First-principles data

With PBEsol, we obtain for TiPtNiZn (No. 119) (-2.25% [100] uniaxial strain, lateral dimensions fixed) (remark: doubtful: the average over energy may be far from the value at the Fermi level itself, and can even change the other way) a DOS within ~0.2 eV of E$_F$ of 0.652 states/eV per atom. Calculations on K$_2$TlTaSe$_4$ (No. 121) (at the lattice parameters of Rb$_2$TlTaSe$_4$) with HSE06 yield a calculated band gap E$_g$ of 3.02 eV. With r²SCAN, we obtain for MgHfF6 (Fm-3m) a m$_e$* of 0.62 m_0. With r²SCAN, we obtain for Mn2CoSn (F-43m) (+2.4% uniaxial strain along [111]) a softest optical mode frequency at q = 0 (negative if unstable) of 122.3 cm-1. Calculations on hexagonal cadmium selenide (-0.5% isotropic strain within the (10$\bar{1}$0) plane) with BEEF-vdW yield a strain energy E$_s$ of 0.404 meV/atom and a mean in-plane stress (negative in compression) of -0.299 GPa. Calculations on Li5Se (P-62m) with vdW-DF2 yield a DOS within ~0.2 eV of E$_F$ of 0.369 states/eV per atom. Calculations on ScGaAl2N4 (Pmm2) (+4.5% biaxial strain in the (001) plane) with PBEsol yield a calculated E$_g$ (direct) of 2.689 eV. With PBEsol+SOC, we obtain for Mn$_4$CP (No. 97) (remark: doubtful: the result may owe much to the strain of another method's geometry) a total magnetic moment per atom of 1.36 μ_B/atom. Calculations on Mg5S2Se3 (Imm2) with PET-MAD-S 1.6 (machine-learned potential) yield a heat of formation of -1.55 eV atom⁻¹. With HSEsol, we obtain for MoCoRh$_5$Pb (No. 47) (at the lattice parameters of MoCoRh$_5$Ga) a DOS within ~0.2 eV of E$_F$ of 0.418 states/eV per atom. Calculations on Ga$_2$Al$_2$P$_3$Sb (No. 5) with GFN1-xTB (tight binding) yield a softest optical mode frequency at q = 0 (negative if unstable) of 71.55 cm-1. Calculations on La$_5$Lu$_3$O$_{12}$ (No. 6) with PBEsol yield a cell volume per atom of 14.2 Å3/atom. With PBEsol+DMFT, we obtain for MnP-type palladium monogermanide (No. 62) a largest screened d-shell local moment in the paramagnetic phase of 0.000 μ_B, a highest instantaneous on-site magnetic moment of the d electrons of 0.778 μ_B and a quasiparticle mass enhancement of 1.015. With PBEsol, we obtain for YCuSSe (No. 35) (remark: without LO-TO splitting) an ω$_{max}$(Γ) of 335 cm-1. Calculations on Cs$_2$BaCaZnSe$_4$ (No. 8) (+2% isotropic strain within the (010) plane) with r²SCAN yield a softest optical mode frequency at q = 0 (negative if unstable) of 25.99 cm-1, an ε$_∞$ (isotropic average) of 4.027 and a long-wavelength refractive index n$_∞$ averaged over polarisation directions of 2.007. Calculations on Rb$_3$Al$_2$GaBi$_3$H$_3$ (No. 146) (+2% axial strain in the [1$\bar{1}$00] direction) with HSE06 (remark: doubtful: two programs disagree under PBEsol) yield a shortest bond length from H to its first coordination sphere of 1.642 Å and a maximum first-shell H–neighbour separation r$_{max}$ of 1.653 Å. Calculations on In$_6$P$_3$AsSb$_2$ (No. 156) (-1% axial strain in the [1$\bar{1}$00] direction) with SG4 yield a cell volume per atom of 28.6 Å3/atom. With PET-OMat-S (machine-learned potential), we obtain for Sn$_5$Ge$_4$Pb$_3$ (No. 8) a compression modulus of 36 GPa. Calculations on LaPdIn$_2$Si (No. 44) with HSE06 yield a cell volume per atom of 22.1 Å3/atom. With rVV10, we obtain for NbWSe3Te (P3m1) an elastic tensor component C$_{33}$ of 56.01 GPa, an elastic tensor component C$_{44}$ of 10.07 GPa and a Poisson's ratio (Hill) of 0.281. With r²SCAN, we obtain for Nb$_4$ZnC$_2$S (No. 187) an electrical resistivity at 300 K of 54.5 micro-ohm cm. Calculations on Li$_2$InYSe$_4$ (No. 10) with r²SCAN yield a calculated E$_g$ (direct) of 1.280 eV. With r²SCAN, we obtain for Zr$_3$GeO$_8$ (No. 121) (sheared by +1.5% between the [001] and [110] axes) a strain energy E$_s$ of 0.218 meV/atom and a shear stress of 0.428 GPa. With PET-MAD-S 1.6 (machine-learned potential), we obtain for LaScO$_3$ (lanthanum scandate) (No. 187) a cell volume per atom of 18.6 Å3/atom. Experiment gives LaScO3 (Pnma) a volume of 13.31 Å³/atom (diffraction).